With GW (G0W0@PBE), we obtain for sphalerite zinc(II) selenide (pressurized to 1.5 GPa) a computed smallest direct gap of 2.228 eV. Experimentally, ZnSe (F-43m) has a band gap of 2.7 eV (p-type).
With GW (G0W0@PBE), we obtain for MgO (magnesia) (space group Fm$\bar{3}$m) (pressurized to 9 GPa) a computed smallest direct gap of 7.798 eV. As measured, MgO (Fm-3m) at ambient pressure has a band gap of 7.8 eV (direct).
Calculations on fluorite CdF2 (space group Fm-3m) (at 3 GPa) with GW (G0W0@PBE) yield a computed smallest direct gap of 6.276 eV. Measurements on CdF2 (Fm-3m) at ambient pressure find a smallest direct gap of 8.7 eV.
With PBE, we obtain for Ag$_{2}$S (silver(I) sulfide) (space group Pn$\bar{3}$m) a computed smallest direct gap of 1.619 eV. Experiment gives Ag2S (monoclinic, P21/c) a band gap of 1.0 eV.
Calculations on antiperovskite Na$_{3}$OCl (+1.5% (001) biaxial strain) with GW (G0W0@PBE) yield a computed smallest direct gap of 4.008 eV.
With GW (G0W0@PBE), we obtain for CuAu-ordered GaAlN$_{2}$ (+2.4% (001) biaxial strain) a computed smallest direct gap of 4.121 eV.
Calculations on KLiTe (space group P4/nmm) (pressurized to 2 GPa) with LDA yield a computed smallest direct gap of 2.685 eV.
With mBJ, we obtain for α-lithium metaaluminate a computed smallest direct gap of 8.470 eV.
Calculations on Y$_{2}$ScInN$_{4}$ (space group P4mm) with r²SCAN yield a computed smallest direct gap of 0.852 eV.
With HSE06@PBE, we obtain for CdZnTe$_{2}$ (space group R3m) a computed smallest direct gap of 1.550 eV.
With GW (G0W0@PBE), we obtain for LiBaF$_{3}$ (barium lithium fluoride) (space group Pm$\bar{3}$m) (pressurized to 4 GPa) a computed smallest direct gap of 9.952 eV. In the lab, LiBaF3 (Pm-3m) at ambient pressure shows a band gap of 9.8 eV.
Calculations on BeHgS$_{2}$ (space group P$\bar{4}$m2) with PBE yield a computed smallest direct gap of 1.195 eV.
With HSE06, we obtain for Al$_{3}$BN$_{2}$P$_{2}$ (space group P$\bar{4}$m2) (+0.8% strain applied along the [001] axis) a computed smallest direct gap of 1.219 eV.
With HSEsol, we obtain for YScAlN$_{3}$ (space group P3m1) (under biaxial strain of -3% in the (0001) plane, other dimensions fixed) a computed smallest direct gap of 2.344 eV.
Calculations on GeSiC$_{2}$ (space group R3m) (-2.4% (11$\bar{2}$0) biaxial strain) with HSE06@PBE yield a computed smallest direct gap of 2.816 eV.
Calculations on GaYN$_{2}$ (space group P$\bar{4}$m2) with HSE06@PBE yield a computed smallest direct gap of 2.968 eV.
With HSE03, we obtain for wurtzite BeO (space group P63mc) (at 5 GPa) a computed smallest direct gap of 9.495 eV. In the lab, BeO (P63mc) at ambient pressure shows a band gap of 10.6 eV.
Calculations on ScInN$_{2}$ (space group P$\bar{4}$m2) (-1% (001) biaxial strain) with PBEsol yield a computed smallest direct gap of 1.920 eV.
Calculations on rock-salt rubidium hydride (space group Fm$\bar{3}$m) with PBE yield a computed smallest direct gap of 2.921 eV. Measurements on it find a band gap of 4.91 eV (powder, optical transmission).
With GW (G0W0@PBE), we obtain for w-boron nitride a computed smallest direct gap of 10.24 eV. In the lab, BN (hexagonal layered, P63/mmc) shows a smallest direct gap of 6.36 eV (film, 300 K, photocurrent excitation spectroscopy).
Calculations on zinc-blende CdS (space group F-43m) (at 4 GPa) with GW (G0W0@PBE) yield a computed smallest direct gap of 2.093 eV. In the lab, CdS (sphalerite, F-43m) at ambient pressure shows a band gap of 2.42 eV (298 K).
Calculations on TiSiC$_{2}$ (space group P$\bar{4}$m2) (-1.6% (110) biaxial strain) with HSEsol (remark: doubtful: the step to a band edge, which was taken from another method's bands, may not hold here) yield a computed smallest direct gap of 1.546 eV.
Calculations on zinc-blende ZnS (+0.8% (001) biaxial strain) with r²SCAN+D3(BJ) yield a computed smallest direct gap of 2.714 eV. In experiments on ZnS (sphalerite, F-43m), the band gap is 3.8 eV (p-type).
With GW (G0W0@PBEsol), we obtain for rock-salt lithium fluoride (pressurized to 6 GPa) a computed smallest direct gap of 14.22 eV. As measured, LiF (Fm-3m) at ambient pressure has a band gap of 13.6 eV (direct, at zone centre).
Calculations on InAlP2 (space group P3m1) (-1.6% biaxial strain in the (0001) plane) with GLLB-SC yield a computed smallest direct gap of 2.680 eV. As measured, Al0.5In0.5P (alloy, F-43m) has a smallest direct gap of 2.61 eV (film, 6e+17 carriers per cm³, p-type cladding layer in laser structure, photoreflectance).
Calculations on beta-cristobalite silicon dioxide (space group I$\bar{4}$2d) with revPBE+D3(BJ) yield a computed smallest direct gap of 6.304 eV. As measured, SiO2 (P42/mnm) has an optical gap of 8.75 eV (single crystal, 290 K, optical absorption threshold).
With B3LYP, we obtain for half-Heusler TiCoSb (space group F-43m) (at 4 GPa) a computed smallest direct gap of 3.049 eV.
With GW (G0W0@PBEsol), we obtain for cubic boron monophosphide (-4.5% (111) biaxial strain) a computed smallest direct gap of 3.381 eV. In the lab, BP (F-43m) shows a smallest direct gap of 4.25 eV (film, photo- and electroreflectance).
Calculations on AlBP$_{2}$ (space group P$\bar{4}$m2) (-0.75% (110) biaxial strain) with LDA yield a computed smallest direct gap of 0.507 eV.
With GW (G0W0@PBE), we obtain for laurite (ruthenium disulphide) a computed smallest direct gap of 0.770 eV. Measurements on RuS2 (Pa-3) find a smallest direct gap of 1.85 eV.
With HSE03, we obtain for zinc-blende aluminium arsenide (space group F$\bar{4}$3m) (+1.5% (110) biaxial strain) a computed smallest direct gap of 2.361 eV. In experiments on unstrained AlAs (F-43m), the smallest direct gap is 3.13 eV (Gamma-Gamma).
Calculations on CuAu-ordered InGaP$_{2}$ (space group P$\bar{4}$m2) with HSE06@PBE yield a computed smallest direct gap of 1.752 eV. In the lab, InGaP2 (alloy, F-43m) shows a band gap of 1.9 eV (295 K).